compound, space group, system, functional, remark, IP [eV], experiment
thortveitite-type manganese pyroarsenate, -, "(110)-oriented surface, thickness t = 15.7 Å", r2SCAN, not the ground state, 5.56, -
orthorhombic AlN2Y, Pna21, "(010)-oriented surface, thickness t = 3.5 Å", PBEsol, -, 3.64, -
monoclinic FFeO3Te, P21/c, "(001)-oriented surface, thickness t = 12.3 Å", HSE12s, not the ground state, 7.00, -
monoclinic CaHfLa2O6, P21/c, "(010)-oriented surface, thickness t = 9.0 Å", r2SCAN, -, 5.54, -
rutile magnesium fluoride, -, "(001)-oriented surface, thickness t = 13.8 Å", HSE06, -, 9.41, -
copper sulfate, -, "neutral O vacancy (2-fold site) in a sheet, periodic cell with 24 atoms", TM, doubtful, 7.30, -
S4Se2Sn3, -, freestanding sheet, r2SCAN+D3(BJ), doubtful, 6.66, -
cubic calcium nitride hydride, Fd-3m, "(110)-oriented surface, thickness t = 8.8 Å", r2SCAN, -, 2.32, -
monoclinic CSi6Sn, Cm, "(010)-oriented surface, thickness t = 3.6 Å", HSEsol, -, 5.08, -
monoclinic Se8Sn2Zr3, C2/m, "(110)-oriented surface, thickness t = 13.3 Å", PBEsol, -, 5.17, -
tetragonal Br5Cs2Ni, I4mm, "(100)-oriented surface, thickness t = 7.5 Å", r2SCAN+rVV10, -, 6.32, -
orthorhombic Mg2O3Sr, Immm, "(010)-oriented surface, thickness t = 8.3 Å", HISS+SOC, -, 5.92, -
orthorhombic AuS2ScSeSn, Cmcm, "(010)-oriented surface, thickness t = 14.0 Å", vdW-DF2, -, 5.31, -
RbKS, Pnma, "(100) surface, 12.2 Å film", N12-SX, -, 2.88, -
PtTeCl2, -, "neutral Te-on-Pt antisite in a sheet, 32-atom cell", WC, -, 6.59, -
Tl2MnSnCl6, R-3, "(11-20) surface, 3.7 Å film", PBEsol, not the ground state, 5.02, -
YAgS2, C2, "(100) surface, 13.3 Å film", HISS, -, 7.07, -
Cd3MgS6Zn2, -, "(10-10) thin film, approximately 12 Å in thickness, {11-20}-oriented in the parent hexagonal frame, tellurium in place of the outermost sulfur", WC, -, 5.92, -
arsenopyrite-type AsFeTe, -, "(010)-oriented surface, thickness t = 9.1 Å", r2SCAN, -, 5.21, -
CaO3, -, "(010) thin film, ca. 9 Å thick, outermost oxygen exchanged for selenium", PBEsol, -, 5.91, -
orthorhombic Al2As3B, Imm2, "(100)-oriented surface, thickness t = 11.2 Å", r2SCAN, -, 5.40, -
monoclinic HfS2Se2Ti, Pm, "freestanding sheet, 1-layer", LDA, -, 5.75, -
tetragonal Al2CS, I-42d, "(110)-oriented surface, thickness t = 7.1 Å", HISS, -, 5.98, -
tetragonal BaFeLaO4, I4mm, "(100)-oriented surface, thickness t = 5.6 Å", HSE06, -, 4.12, -
trigonal Al2Cs2O7Sb2, P-3m1, "(10-11)-oriented surface, thickness t = 8.7 Å", HISS, -, 5.46, -
tetragonal IN3Rb2, P4/mbm, "(100)-oriented surface, thickness t = 15.5 Å", r2SCAN, -, 5.52, -
tetragonal BrIKRb, P4/mmm, "(110)-oriented surface, thickness t = 6.9 Å", PBEsol, -, 5.81, -
hexagonal zirconium diselenide, P-6m2, "freestanding sheet, 2L", LDA, doubtful: the result may have an error that comes from the set-up or the analysis, 5.71, "ZrSe2 (P-3m1): ionisation energy 6.12 eV (single crystal, (001) face, photoemission)"
Sr3SiO, Pnma, "(100) surface, 14.1 Å film", PBEsol, -, 1.84, -
alpha-lithium oxide, -, "(110)-oriented surface, thickness t = 14.6 Å", PBEsol+D3(BJ), -, 4.97, -
SSb4Te5, -, freestanding sheet, r2SCAN, -, 4.92, -
LaAgOSe, P4/nmm, "(100) surface, 10.2 Å film", vdW-DF2, -, 4.21, -